Calculated properties

Crystal  Symmetry  expt.  Functional  Atomic volume [Å³ per atom]
Sc2MgGa3  Fmmm, #69  -  r2SCAN meta-GGA  18.5
Sr4RuNbO8  Cmmm, #65  -  r2SCAN meta-GGA  14.2
C5H5NO4S  P2_12_12_1, #19  volume 9.94 Å³/atom (293 K, diffraction)  r²SCAN+rVV10  9.4
Rh2FeAl  P4/mmm, #123  -  r2SCAN meta-GGA  13.3
MgGaAlS4  Imma, #74  -  r2SCAN meta-GGA  18.7
La3Cu9Zn2  Immm, #71  -  r2SCAN meta-GGA  17.2
Zr3Pd3Al2  P6_3/mcm, #193  -  r2SCAN meta-GGA  17.9
Ag4SnSb  P4/mmm  -  r2SCAN meta-GGA  20.4
Y2RuGa  P4/mmm  -  r2SCAN meta-GGA  21.3
KCoAsO4  R-3, #148  -  r²SCAN+U  15.1
SrPd6Ga12  R-3m, #166  -  r2SCAN meta-GGA  17.3
C12H11NO7  P-1, #2  -  r²SCAN+rVV10  9.5
CuNO3  R-3c, #167  -  r2SCAN meta-GGA  9.9
BaAcAlSe4  P2_1/m, #11  -  r²SCAN+rVV10  29.7
C20H24N2O10  P-1, #2  -  r²SCAN+rVV10  8.3
Sr2ScGeS5  Cmc21  -  r2SCAN meta-GGA  23.4
BaPtIn3  I4mm, #107  -  r2SCAN meta-GGA  27.0
PtAgB  R-3m, #166  -  r2SCAN meta-GGA  13.8
Sr6RhZn2  P2_1/c, #14  -  r2SCAN meta-GGA  39.1
Sr2Rh3As2  C2/m, #12  -  r2SCAN meta-GGA  20.8
NaPb2Cl5  Cmcm, #63  -  r²SCAN+rVV10  33.1
Pd7Ge2Bi  I4/mmm, #139  -  r2SCAN meta-GGA  16.7
Na3PuS4  P2/c  -  r2SCAN meta-GGA  22.7
Zr5Al3N  P63/mcm  -  r2SCAN meta-GGA  18.4